PBEsol predicts that FePd3 (Pm-3m) (in the Ni3Fe lattice) (remark: without LO-TO splitting) has a highest phonon wavenumber at q = 0 (without LO–TO splitting) of 400 cm⁻¹.
PBEsol gives rutile-type SiO2 an E_f of -2.79 eV/atom. Experiment gives SiO2 (P42/mnm) a formation enthalpy of -874.4 kJ/mol (stishovite, 298 K).
HSE06@PBE predicts that ordered SnS1.5Se0.5 (Ima2) (biaxial ε_∥ = +2%, (001) plane) has a calculated lowest direct band-gap energy E_dir of 1.404 eV.
LDA predicts that a 2D sheet of InBiTe3 (remark: doubtful) has a valence band maximum below the vacuum level of 5.28 eV.
PBE predicts that willemite-II Si3N4 ([001] axis strained by +2.4%, remaining dimensions unchanged) (remark: doubtful) has a hole effective mass (harmonic mean over directions) of 1.367 mₑ and a strain energy per atom of 6.243 meV per atom.
WC gives CuPt-ordered GaAlAs2 (R3m) an electron effective mass of 0.06 mₑ.
PET-MAD-S 1.6 (machine-learned potential) gives InAg (R-3m) ((0001) biaxial strain, ε_∥ = +3%, ε_⊥ = 0) a strain energy per atom of 11.62 meV per atom and an avg. in-plane stress (+ = tension) of 2.905 GPa.
PBEsol predicts that Pb4SnTe5 (C2/m) has an a of 15.04 angstrom, a lattice parameter b of 4.533 angstrom, a unit-cell parameter c of 11.11 angstrom, a ρ_calc of 7.986 g cm⁻³, an average nearest-neighbour interatomic distance of 3.186 angstrom and a β (conventional cell) of 119.5 °.
PBEsol gives B2 NiMn (Pm-3m) (+4.5% shear strain between [001] and [110]) a magnetic moment per atom of 2.15 Bohr magnetons per atom.
MACE-MPA-0 (machine-learned potential) predicts that Ta2TiVC4 (P2/m) (+3% biaxial strain in the (001) plane) has a volume of 10.8 A^3/atom.
PBEsol gives ordered PtGe0.25Si0.75 (Pm) (uniaxially strained by -1.2% along [100]) a volume of 15.2 A^3/atom.
rigid-ion Morse (force field) gives Sn2ZnMgO6 (R3) (biaxial ε_∥ = -2%, (0001) plane) a volume of 11.0 A^3/atom.
LAK gives Sr2TaHfO6 (P4/mmm) (at 5 GPa) a density of states N(E) averaged over approximately E_F ± 0.2 eV of 0.236 states/eV per atom.
PET-MAD-S 1.6+D3(BJ) (machine-learned potential) predicts that SbAsF6 (Pm) (+5.4% shear deformation between [100] and [010]) (remark: doubtful: it relaxed to a cell whose proportions differ from the given one's by over 8%) has a strain energy per atom of 1.082 meV per atom and a stress in shear of 0.387 GPa.
PBEsol gives Ti2Hf2CN (Pm) (remark: doubtful: it includes the strain energy of another functional's geometry) an E_f of -1.00 eV/atom.
PW91 predicts that CsCl-type OsHf ((111) biaxial strain, ε_∥ = +2%, ε_⊥ = 0) has a density of states N(E) averaged over approximately E_F ± 0.2 eV of 0.141 states/eV per atom, a strain energy per atom of 21.20 meV per atom and an avg. in-plane stress (+ = tension) of 9.406 GPa.
vdW-DF-cx predicts that Li4PCl (R-3m) has a calculated E_gap of 0.66 eV.
SevenNet-l3i5 (machine-learned potential) gives ScInGa2O6 (R3) an E_f of -2.14 eV/atom.
r²SCAN+D3(BJ) predicts that SbScSe2Te (R3m) has an E_f of -0.93 eV/atom.
PBEsol predicts that Ba2LaNbO6 (C2/m) (-1.2% biaxial strain in the (001) plane) has a longest Ba bond length in the first coordination shell of 2.754 angstrom and a strain along the (001) plane normal of 1.258 %.
PBE gives ordered In0.5Al0.5Te (R-3m) an E_f of -0.30 eV/atom.
optB88-vdW gives Pb3Y (Pm-3m) a volume of 30.1 A^3/atom. In experiments on it, the volume is 28.05 Å³/atom (diffraction).
PBEsol predicts that Hf5ZrN6 (P-6m2) (at 4 GPa) has a density of states N(E) averaged over approximately E_F ± 0.4 eV of 0.241 states/eV per atom.
PBEsol predicts that LiNO3 (R-3c) ([11-20] axis strained by +1%, remaining dimensions unchanged) has a lowest q = 0 optical phonon frequency ν_opt (minus sign if imaginary) of 126.9 cm⁻¹, a mean clamped-ion dielectric constant of 2.700 and a zero-frequency electronic refractive index (directional average) of 1.643. Experiment gives unstrained LiNO3 (R-3c) a refractive index of 1.735 (at 589 nm, in the basal plane).